monoclinic CaTi₂S₄ (space group C2/m, monoclinic) | hybrid DFT (HSE06) | calculated minimum direct band gap 1.02 eV
cubic LuN (space group Fm3̄m, cubic), on the r2SCAN structure | G0W0@r2SCAN | calculated minimum direct band gap 1.61 eV [lab value: smallest direct gap 1.6 eV (optical interband edge)]
monoclinic MnOF₂ (space group P2₁/c, monoclinic) | hybrid DFT (HSE06) | calculated minimum direct band gap 1.98 eV
trigonal La₂O₂Se (space group P3̄m1, trigonal) | GW (G0W0@r2SCAN) | calculated minimum direct band gap 4.07 eV | calculated SOC-corrected band gap 3.70 eV | calculated lowest direct energy gap with spin–orbit effects 3.96 eV
rhombohedral K₆OBr₃ (space group R3̄c, rhombohedral) | hybrid DFT (HSE06) | calculated minimum direct band gap 1.00 eV
cubic Fr₃FeH₆ (space group Fm3̄m, cubic) | hybrid DFT (HSE06) | calculated minimum direct band gap 2.86 eV | calculated SOC-corrected band gap 2.81 eV
rhombohedral CaBiF₆ (space group R3̄, rhombohedral) | hybrid DFT (HSE06) | calculated minimum direct band gap 1.63 eV | calculated SOC-corrected band gap 1.54 eV
sulvanite Cu₃VS₄ | GW (G0W0@r2SCAN) | calculated minimum direct band gap 2.25 eV | calculated SOC-corrected band gap 1.95 eV | calculated lowest direct energy gap with spin–orbit effects 2.25 eV [lab value: band gap 1.55 eV (powder, optical spectroscopy)]
Ruddlesden-Popper Sr2TiO4 (space group I4/mmm), on the r2SCAN structure | G0W0@PBE | calculated minimum direct band gap 4.08 eV
triclinic IrMoSe₄ (space group P1, triclinic) | hybrid DFT (HSE06) | calculated minimum direct band gap 1.35 eV | calculated SOC-corrected band gap 1.16 eV | calculated lowest direct energy gap with spin–orbit effects 1.22 eV
spinel FeCr₂S₄ (space group Fd3̄m, cubic) | hybrid DFT (HSE06) | calculated minimum direct band gap 1.98 eV
tetragonal Sr₃Lu₂O₆ (space group I4/mmm, tetragonal) | GW (G0W0@r2SCAN) | calculated minimum direct band gap 5.06 eV | calculated SOC-corrected band gap 4.79 eV | calculated lowest direct energy gap with spin–orbit effects 4.81 eV
cubic CoSb₃ (space group Im3̄, cubic), on the r2SCAN structure | G0W0@r2SCAN | calculated minimum direct band gap 0.62 eV [lab value: band gap 0.03 eV (skutterudite, ultraviolet photoemission spectroscopy)]
franklinite (ZnFe₂O₄) | r2SCANh | calculated minimum direct band gap 2.28 eV [lab value: smallest direct gap 2.3 eV (spinel, optical)]
trigonal Ca₃Cu₂Zn₂P₄ (space group P3̄m1, trigonal) | GW (G0W0@HSE06) | calculated minimum direct band gap 1.40 eV | calculated SOC-corrected band gap 1.00 eV | calculated lowest direct energy gap with spin–orbit effects 1.38 eV
hexagonal Rb₆AlS₄ (space group P6₃mc, hexagonal) | r2SCAN+rVV10 | calculated minimum direct band gap 0.95 eV